DFT results

- AlB7N8 (Cm), at 1 GPa: GFN1-xTB (tight binding) (remark: doubtful: it relaxed to a cell whose proportions differ from the given one's by over 8%) cell volume per atom 10 A^3/atom
- MgZnF4 (Cmmm): SevenNet-0 (machine-learned potential) cell volume per atom 12 A^3/atom
- MoPt2Si3 (Pmc21): PET-OMAD-S (machine-learned potential) cell volume per atom 15 A^3/atom [experimental value: volume = 14.57 Å³/atom (293 K, diffraction)]
- Ge<sub>3</sub>Si<sub>3</sub>N<sub>8</sub> (#44): optB88-vdW cell volume per atom 10 A^3/atom
- NbMoRhCo (#47), pressurized to 7.5 GPa: PBE cell volume per atom 14 A^3/atom
- Fe<sub>6</sub>PdSn<sub>4</sub> (#166): PET-OMat-S (machine-learned potential) cell volume per atom 16 A^3/atom
- ZrSi<sub>5</sub>Ge<sub>6</sub> (#156): PET-MAD-S 1.6 (machine-learned potential) cell volume per atom 22 A^3/atom
- GaBNP (#187): optB88-vdW cell volume per atom 16 A^3/atom
- W<sub>4</sub>SeS<sub>7</sub> (#8), -3% biaxial strain parallel to (100): PET-OMat-S+D3(BJ) (machine-learned potential) cell volume per atom 17 A^3/atom
- Ga<sub>3</sub>AlB<sub>2</sub>N<sub>6</sub> (#8): LDA cell volume per atom 12 A^3/atom
- PbCaZr<sub>2</sub>O<sub>6</sub> (#123): LDA cell volume per atom 14 A^3/atom
- ZrSnS4 (P2/m), at 1 GPa: PBE+D3(BJ) cell volume per atom 22 A^3/atom
- Ho2V2O7 (Fd-3m): PBE+U cell volume per atom 12 A^3/atom
- AuAg<sub>3</sub>In (#160), -1.5% biaxial strain parallel to (0001): PET-OMAD-S (machine-learned potential) cell volume per atom 18 A^3/atom
- orthorhombic perovskite BaTiO<sub>3</sub>: PBE cell volume per atom 13 A^3/atom [experimental value: volume = 12.87 Å³/atom (diffraction)]
- AsTe (#225): PBE cell volume per atom 26 A^3/atom